First-principles data

| Crystal | Symmetry | measured | Functional | Remark | Average volume per atom [A^3/atom] |
|---|---|---|---|---|---|
| Mg4La4ZnCd3In4 | P-43m | - | DFT-r2SCAN | - | 26 |
| ordered W0.5Mo0.5S1.5Te0.5 | Pm, no. 6 | - | rev-vdW-DF2 | - | 20 |
| calcium manganese nickel arsenide (Ca2Mn3NiAs4) | P-4m2, no. 115 | - | DFT-PBEsol | - | 17 |
| rock-salt NaH | - | volume = 14.53 Å³/atom (diffraction) | DFT-PBEsol | - | 14 |
| intermetallic W2Au10ZnPd3 | Amm2, no. 38 | - | MACE-MPA-0 (machine-learned potential) | - | 17 |
| indium hafnium oxide (In4Hf3O12) | P1, no. 1 | - | MACE-MPA-0 (machine-learned potential) | - | 13 |
| Sr4Bi2O | I4mm | - | MACE-MPA-0 (machine-learned potential) | doubtful | 32 |
| V2SiN2S2 | P-6m2 | - | DFT-r2SCAN | - | 12 |
| YZn3 | Pnma | volume = 18.62 Å³/atom (diffraction) | DFT-PBEsol | - | 18 |
| Fe2NiSn3 | Cmmm | - | DFT-HSE06 | doubtful: the cell isn't fully relaxed | 18 |
| Cs3TaS2Se2 | Fmm2 | - | DFT (LDA) | - | 35 |
| BaSr2LaRuZnO8 | Amm2, no. 38 | - | DFT-HSE06 | - | 14 |
| As2OS2 | C2/m, no. 12 | - | SevenNet-0+D3(BJ) (machine-learned potential) | - | 19 |
| intermetallic La3ZnIn2 | P-3m1, no. 164 | - | DFT-r2SCAN | - | 30 |
| titanium manganese antimonide (TiMnSb) | P4/nmm, no. 129 | - | DFT-r2SCAN | - | 17 |
| Y2Co2Ga | P4/mbm | - | DFT-r2SCAN | doubtful: it relaxed to a cell whose proportions differ from the given one's by over 8% | 19 |
| strontium tin sulfide (SrSnS2) | P2_1/m, no. 11 | - | r²SCAN+D3(BJ)-ATM | - | 26 |
| Ti3C2N | Immm, no. 71 | - | DFT-r2SCAN | - | 10 |
| V4Mo | R-3m | - | DFT-r2SCAN | - | 14 |
| Ga4BNP4 | Cm, no. 8 | - | PET-MAD-S 1.6 (machine-learned potential) | - | 16 |
| potassium hydride (KH) | Fm-3m, no. 225 | volume = 23.15 Å³/atom (diffraction) | DFT-PBEsol | - | 22 |
| Bi2Sb4SeTe8 | Cm, no. 8 | - | PET-OMat-S+D3(BJ) (machine-learned potential) | - | 32 |
| ordered Zr4Mo0.5W0.5Ge3 | I-42m, no. 121 | - | DFT-PBEsol | - | 18 |
| copper silicide (Cu3Si) | P6_3/mmc, no. 194 | - | r²SCAN+D4 | - | 11 |